compound  space group  system  method  remark  mean atomic volume [A^3/atom]  lab value
Mo3ReS8  P-6m2  at 0.5 GPa  GFN1-xTB (tight binding)  doubtful: it relaxed to a cell whose proportions differ from the given one's by over 8%  18  -
Cu2Mn2AsSb  P4mm  +2.4% uniaxial strain along [001]  PBEsol  not the ground state  15  -
Sn$_{2}$CS$_{2}$  I4/mmm, #139  -  r2SCAN+D3(BJ)  -  18  -
B$_{2}$NSb  P3m1, #156  -  SevenNet-0 (machine-learned potential)  doubtful: it relaxed to a cell whose proportions differ from the given one's by over 8%  11  -
RuNiGe$_{4}$  R-3m, #166  -  SevenNet-l3i5 (machine-learned potential)  -  16  -
FeB-type TiB  -  -2% biaxial strain in the (001) plane  PET-MAD-S 1.6 (machine-learned potential)  -  10  unstrained TiB (Pnma): volume 10.67 Å³/atom (diffraction)
InAlSb$_{2}$  P3m1, #156  -1% biaxial strain in the (0001) plane  PET-OMAD-S+D3(BJ) (machine-learned potential)  -  30  -
LiBeAs  P4/nmm, #129  -1% uniaxial strain along [100]  PET-OMat-S (machine-learned potential)  -  14  unstrained LiBeAs (P4/nmm): volume 14.57 Å³/atom (diffraction)
ZnSnO$_{2}$  Pm, #6  -  SevenNet-0 (machine-learned potential)  -  16  -
HfTi$_{3}$N$_{4}$  Pm-3m, #221  -  PBE  -  10  -
WMoO$_{6}$  Amm2, #38  at 1.5 GPa  MACE-MPA-0 (machine-learned potential)  -  14  -
CsCl-type MnHg  Pm-3m, #221  -  PBE  -  18  volume 18.38 Å³/atom (diffraction)
wurtzite InSb  -  -  PBE  -  36  InSb (F-43m): volume 33.98 Å³/atom (diffraction)
InGaSSe  P-6m2, #187  -  r2SCAN+D3(BJ)  -  26  -
NbAl  R-3m  -  LDA  -  17  -
CuGaS$_{2}$  P3m1, #156  -3% biaxial strain in the (0001) plane  PBE  -  19  unstrained CuGaS2 (I-42d): volume 18.75 Å³/atom (diffraction)
Ag$_{2}$CoSn  Pm, #6  -  PBE  -  17  -
Ga$_{2}$TeSe  P6$_{3}$mc, #186  -1.5% biaxial strain in the (0001) plane  r2SCAN+rVV10  -  27  -
Pd$_{6}$Li$_{6}$Zn$_{2}$SnGe  Fmm2, #42  -  PET-OMat-S (machine-learned potential)  -  15  -
Mn$_{2}$NiPd  P4/mmm, #123  -  r²SCAN  -  14  -
NiAs-type MoN  P63/mmc  +3% uniaxial strain along [11-20]  PBE  -  10  unstrained MoN (P63mc): volume 10.01 Å³/atom (diffraction)
AlSb  Pmmn  -0.8% biaxial strain in the (100) plane  r²SCAN  -  23  unstrained AlSb (F-43m): volume 28.86 Å³/atom (diffraction)
Hg4SSeTe2  Cm  -  PET-MAD-S 1.6 (machine-learned potential)  -  32  -
L12 Fe$_{3}$Pt  Pm-3m, #221  at 6 GPa  MEAM (force field)  -  12  Fe3Pt (Pm-3m) at ambient pressure: volume 14.49 Å³/atom (diffraction)
Cs$_{2}$SeBr$_{6}$  Fm-3m, #225  -0.5% biaxial strain in the (001) plane  PET-OMat-S (machine-learned potential)  -  38  -
Ba$_{2}$CaTi$_{3}$O$_{9}$  P4/mmm, #123  +1% biaxial strain in the (001) plane  PBE  -  13  -
Cu$_{2}$InAlO$_{4}$  C2/m, #12  +0.5% biaxial strain in the (001) plane  RPBE  -  13  -
MoW2O9  Cmmm  +3% uniaxial strain along [001]  PBE  -  16  -
W$_{2}$SSe$_{3}$  P-3m1, #164  -  optB88-vdW  -  21  -
PdAu  R-3m  +3.6% biaxial strain in the (10-10) plane  LDA  -  16  -
CdSnO$_{3}$  C2/m, #12  -1.2% biaxial strain in the (001) plane  PBEsol  -  14  -
ScInAl$_{2}$N$_{4}$  Pm, #6  -  PBEsol  -  13  -